Simulation summary

| compound | symmetry | system | functional | remark | result | experimental value |
|---|---|---|---|---|---|---|
| Pt3Nb | No. 123 | - | r²SCAN | - | heat of formation -0.5 eV/atom | - |
| TiOs2Ge | Fm-3m | - | r²SCAN | - | cell parameter a 6.084 angstrom; volumetric mass density 14.77 g/cm3; mean nearest-neighbour (NN) spacing 2.635 angstrom | - |
| Al2GaN3 | No. 71 | under an applied pressure of 6 GPa | r²SCAN | without LO-TO splitting | highest-frequency Γ mode without LO–TO splitting 694 cm-1 | - |
| RhAgS2 | No. 164 | - | r2SCAN+D3(BJ)-ATM | - | heat of formation -0.5 eV/atom | - |
| RhLaP | No. 109 | uniaxial [110] strain of -2.4% | GGA-PBEsol | - | average volume per atom 20 Å^3/atom | - |
| GeCrTe3 | No. 148 | - | optB88-vdW | - | maximum atom-resolved spin moment 3.101 Bohr magnetons | ordered moment = 3 μB (layered van der Waals crystal, ferromagnetic, single crystal, for Cr, 10 K, magnetization) |
| SnMgPb2Te4 | No. 160 | (11-20) biaxial strain, ε = +2% | HSE | - | computed bandgap energy 0.7 eV | - |
| TiMnCoSn | F-43m | -1.5% biaxial strain in the (001) plane | HISS | without LO-TO splitting | highest-frequency Γ mode without LO–TO splitting 319 cm-1 | - |
| LaY3O8 | Cm | - | GGA-PBEsol | - | electron band mass 0.63 m_e | - |
| Sc3BC3 | No. 123 | - | GGA-PBEsol | - | cell parameter a 3.300 angstrom; c lattice constant 7.688 angstrom; volumetric mass density 3.604 g/cm3; mean nearest-neighbour (NN) spacing 1.891 angstrom | - |
| PtCaSiGe2 | No. 107 | (110) biaxial strain, ε = +1.2% | SCAN | - | computed bandgap energy 0.0 eV | - |
| Ga4Ca2Se5S3 | No. 1 | - | r²SCAN | doubtful | directional harmonic mean hole mass ⟨1/m_h*⟩⁻¹ 0.659 m_e | - |
| ordered Cs1.5Li1.5Sb | No. 166 | - | r²SCAN | - | directional harmonic mean hole mass ⟨1/m_h*⟩⁻¹ 1.434 m_e | - |
| Sn3S5Se | No. 157 | - | r2SCAN+D3(BJ) | without LO-TO splitting | highest-frequency Γ mode without LO–TO splitting 336 cm-1 | - |
| CsBiSeS | Cm | - | HSE | - | computed bandgap energy 1.7 eV | - |
| Sn2InAgBa | No. 44 | - | GGA-PBEsol | - | K_0 51 GPa | - |
| RuVNbC | No. 164 | - | GGA-PBEsol | - | K_0 262 GPa | - |
| Ag2BaS2 | No. 164 | - | PBE0+SOC | - | computed bandgap energy 2.7 eV | - |
| Hf3Ba4O10 | No. 139 | sheared by +0.75% between the [100] and [001] axes | r2SCAN+D3(BJ)-ATM+SOC | - | computed bandgap energy 4.2 eV | - |
| LaSbS2F2 | No. 31 | (001) biaxial strain, ε = +1.5% | r²SCAN | - | cell parameter a 4.025 angstrom; cell length b 7.066 angstrom; c lattice constant 8.502 angstrom; volumetric mass density 4.982 g/cm3; mean nearest-neighbour (NN) spacing 2.435 angstrom; longest La bond length in the first coordination shell 2.383 angstrom | - |
| rhombohedral GeTe | - | uniaxial [1-100] strain of +0.5% | LDA | without LO-TO splitting | highest-frequency Γ mode without LO–TO splitting 134 cm-1 | unstrained GeTe (rhombohedral ferroelectric, R3m): highest zone-centre phonon = 127 cm⁻¹ (Raman scattering) |
| Fe3Pt2Pd | P4/mmm | - | GGA-PBEsol | - | average volume per atom 13 Å^3/atom | - |
| Ti2ZnGe | P4/mmm | - | HSEsol | - | computed bandgap energy 0.0 eV | - |
| AuZnCa2N | No. 123 | - | r²SCAN | - | heat of formation -0.7 eV/atom | - |